BaAgAl (P4/nmm), using the BaAgSn cell parameters by WC → density of states within about 0.2 eV of the Fermi energy 0.967 states/eV per atom
Hg3ZnSe4 (R3m), +2% biaxial strain in the (11-20) plane by PBEsol → calculated band gap 0.00 eV
MoSi5Sn6 (P3m1) by r2SCAN (remark: doubtful: two programs disagree under PBEsol) → cell length a 4.251 angstrom
KAg2 (Imma), using the KIn2 cell parameters by PBEsol → lowest zone-centre optic mode frequency (negative when imaginary) -38.60 cm-1
K2LuAlO4 (P2/m) by MVS → effective mass of electrons 0.45 m_e
CdSc4Zr (P4/mmm) by vdW-DF2 → density of states within about 0.4 eV of the Fermi energy 1.535 states/eV per atom
Cs2RuBr6 (Fm-3m) by SevenNet-l3i5 (machine-learned potential) → ΔH_f -1.12 eV per atom
HfPdGeSi (Pmn21) by PET-MAD-S 1.6 (machine-learned potential) → ΔH_f -0.39 eV per atom
ordered LiBa0.5Ca0.5Sb0.75As0.25 (Cm) by LDA → calculated band gap 0.36 eV
GaNbF6 (Fm-3m) by PBEsol → bulk elastic modulus 19 GPa
Ta2NbWC2 (P3m1) by PBEsol+DMFT → max. long-lived d moment (PM state) 0.017 μ_B, max. instantaneous d moment 1.678 μ_B, effective mass enhancement 1.024
CaAu2AgZn2 (P-3m1) by WC → average volume per atom 18.8 Å³/atom
ordered MgS0.5Se0.5 (R-3m) by r2SCAN → calculated band gap 2.63 eV
ordered Mg0.4Cd0.2Zn0.4Se (R3m), using the Mg2CdZn2S5 cell parameters by HSE06 → mean nearest-neighbour distance 2.412 angstrom, average distance from the Se site to its 4 nearest neighbors 2.433 angstrom
CdI2-type HfSe2, -1% uniaxial deformation along [0001] by PET-OMat-S+D3(BJ) (machine-learned potential) → average volume per atom 24.1 Å³/atom
B11 TiAg (P4/nmm) by LDA → average volume per atom 16.2 Å³/atom; vs experiment: TiAg (P4/mmm): volume 17.17 Å³/atom (diffraction)
Ba2Ag5BiS6 (C2/m) by r2SCAN+D3(BJ)-ATM (remark: doubtful: it includes the strain energy of another functional's geometry) → ΔH_f -0.93 eV per atom
CoPdNi2 (P4/mmm) by PBEsol → magnetic moment 0.89 μB/atom
Cs2PtCl2Br2 (Pmm2), (001) biaxial strain, ε = -3% by r2SCAN (remark: without LO-TO splitting) → highest-frequency Γ mode without LO–TO splitting 302 cm-1
ordered Mg0.2Zn0.8Se (I-4m2) by SCAN (remark: doubtful: it includes the strain energy of another functional's geometry) → ΔH_f -0.90 eV per atom
ordered AlP0.8As0.2 (I-4) by HLE16 → ⟨ε_∞⟩ 6.843, isotropically averaged refractive index n(λ → ∞) 2.616
ordered LiCl0.5I0.5 (I-42d), (001) biaxial strain, ε = +1.5% by r2SCAN (remark: without LO-TO splitting) → highest-frequency Γ mode without LO–TO splitting 375 cm-1
SrLa2CSn (P4/mmm) by HSE06 → average volume per atom 29.0 Å³/atom
Ba2MgH6 (P-3m1) by WC → calculated band gap 2.74 eV
HfTa2W3 (P-3m1) by r2SCAN → ρ_ab (phonon-limited, 300 K) 18.52 micro-ohm cm, phonon resistivity ρ_ph parallel to c at T = 300 K 23.18 micro-ohm cm, λ 0.660, electron mean free path at 300 K 4.559 nm
ScZrN2 (P4/mmm), -0.5% uniaxial deformation along [110] by r2SCAN → average lateral strain 0.090 %
LiTaF6 (C2/m) by PBEsol → ΔH_f -3.25 eV per atom
MgHg2Se2Te (Cm) by HSE06 → calculated minimum direct band gap 0.795 eV
MoO2Cl2 (Pmc21) by r2SCAN+rVV10 → max. Γ phonon freq. (computed cell) 984.4 cm-1
Hf2N2O (I4/mmm) by LDA (remark: doubtful: it includes the strain energy of another functional's geometry) → ΔH_f -2.46 eV per atom
NaICl2 (P63/mmc) by r2SCAN+D3(BJ) → ΔH_f -1.26 eV per atom
NiPtAl2 (Fm-3m), using the NiCuAl2 cell parameters by rSCAN → magnetic moment 0.00 μB/atom